Computed values

MgSnO3 (space group P2_1/m, no. 11), (001) biaxial strain, ε = +3%
functional: r2SCAN+D3(BJ)
energy relative to the unstrained cell: 10.18 meV/atom
mean in-plane stress, positive in tension: 3.896 GPa

NiO (space group R-3m)
functional: DFT-PBEsol
volume: 8.7 Å³/atom
experiment: NiO (Fm-3m): volume 9.11 Å³/atom (diffraction)

AlZn (space group Cm, no. 8)
functional: DFT-r2SCAN
calculated band gap: 0.00 eV

MgPd2Ag3 (space group P6/mmm, no. 191)
functional: MGGAC
density of states within about 0.2 eV of the Fermi level: 0.285 states/eV per atom

TaMoC2 (space group R3m, no. 160)
functional: SevenNet-0 (machine-learned potential)
shear modulus (Hill average): 90.49 GPa
Young's modulus (Hill average): 248.1 GPa
elastic constant C11: 447.3 GPa
elastic constant C12: 231.0 GPa
elastic constant C13: 264.5 GPa
elastic constant C33: 471.3 GPa

W2Rh (space group Fd-3m, no. 227)
functional: SevenNet-l3i5 (machine-learned potential)
volume: 16.4 Å³/atom

BeZn2S3 (space group P3m1)
functional: GLLB-SC
calculated band gap: 4.51 eV

Zr2Ni2Sn (space group Cmmm, no. 65)
functional: PBEsol+DMFT
largest lasting moment of a d shell in the paramagnet: 0.039 μB
largest instantaneous moment of a d shell: 1.037 μB
mass enhancement of the quasiparticles: 1.093

LaH2Br (space group R-3m)
functional: r2SCAN+rVV10
mean electron mass: 2.45 m_e

1T-PtSe2 (space group P-3m1), +2.25% shear strain between [11-20] and [0001]
functional: LDA (VWN)+SOC
calculated band gap: 0.00 eV
experiment: PtSe2 (1T, P-3m1): band gap 0.62 eV (film, bilayer, scanning tunneling spectroscopy)

Ga2InN2As (space group P3m1, no. 156)
functional: PET-MAD-S 1.6 (machine-learned potential)
elastic constant C44: 48.25 GPa
Poisson's ratio (Hill average): 0.308
Vickers hardness (empirical estimate): 7.428 GPa
longitudinal speed of sound in a polycrystal: 5.397 km/s
transverse speed of sound in a polycrystal: 2.843 km/s
elastic Debye temperature: 373.7 K

Li3AgGe2O6 (space group P2_1, no. 4)
functional: DFT-r2SCAN
remark: doubtful: the cell and its end members may not have kept one structure
energy of mixing from Ag2GeO3 and Li2GeO3 in the P212121 structure: 11.18 meV/atom